DFT results

hexagonal Te2W (P-6m2) by DFT-HSE06 → calculated band-gap energy 1.43 eV [measured: Te2W (1T'): band gap = 0.06 eV (monolayer, film, epitaxial, approximate, spin-orbit gap, STS and ARPES)]
rhombohedral GePt2SnTi2 (R3m) by MN15 → calculated band-gap energy 2.60 eV
tetragonal AlAs2In2Sb (I-4m2) by DFT-HSE06 → calculated band-gap energy 0.76 eV
tetragonal LaNPdSi (P4/nmm) by DFT-HSE06 → calculated band-gap energy 0.00 eV
trigonal Cu2MgPd3 (P-3m1) by HSEsol+SOC → calculated band-gap energy 0.00 eV
CuAu-type As2GaIn, [001] axis strained uniaxially by +3% by DFT-r2SCAN → calculated band-gap energy 0.15 eV [measured: Ga0.5In0.5As (alloy, F-43m): band gap = 0.72 eV (polycrystal, 300 K, direct, n = 5e16 to 2.5e18 cm-3, photoconductivity)]
orthorhombic Ag2K2Se4Ti (C222) by rMS-RPBEl → calculated band-gap energy 1.55 eV
tetragonal HgKRbTe (I-4m2) by DFT-PBEsol → calculated band-gap energy 1.86 eV
tetragonal CoNi4Pt3 (P4/mmm) by DFT-PBEsol → calculated band-gap energy 0.00 eV
tetragonal Al4GaIn3 (P4/mmm) by r²SCAN+rVV10 → calculated band-gap energy 0.00 eV
orthorhombic AuBaTe3Y (Cmcm), in the BaLaAuTe3 lattice by TM → calculated band-gap energy 0.78 eV
wurtzite CdS (P63mc), under uniaxial strain of -1.5% in the [1-100] direction, other dimensions fixed by PBEsol0 → calculated band-gap energy 2.47 eV [measured: unstrained CdS (hexagonal, P63mc): band gap = 2.42 eV]
cubic AlNi2V (Fm-3m) by r²SCAN+rVV10 → calculated band-gap energy 0.00 eV [measured: band gap = 0 eV (Heusler, a metal, no gap)]
rhombohedral GeSi2Sn2 (R3m), [0001] axis strained uniaxially by -0.8% by OFR2 → calculated band-gap energy 0.00 eV
tetragonal CaSbSn2 (P4/mmm) by DFT-PBEsol → calculated band-gap energy 0.00 eV
TiZrW2N4 (Amm2) by DFT-HSE06 → calculated band-gap energy 0.00 eV
MgTe (F-43m) by LAK → calculated band-gap energy 3.35 eV [measured: band gap = 3.6 eV]
tetragonal BIn3N2P2 (P-4m2) by vdW-DF-cx → calculated band-gap energy 0.00 eV
orthorhombic AlIrS (Pmn21) by MS2 → calculated band-gap energy 0.62 eV
monoclinic MgS2Se2Te2Zn5 (C2) by optB88-vdW → calculated band-gap energy 1.07 eV
tetragonal MoPt4W (P4/mmm), [001] axis strained uniaxially by +1.6% by DFT-PBEsol → calculated band-gap energy 0.00 eV
rhombohedral Au3Bi2KRb2 (R-3m), under 2 GPa pressure by vdW-DF-cx → calculated band-gap energy 0.81 eV
Nb2Mo4IrAl (Pm) by SOGGA11 → calculated band-gap energy 0.00 eV
hexagonal Cd2MnS3 (P63mc), in the Cd2ZnS3 lattice by PBEsol+DMFT → calculated band-gap energy 1.78 eV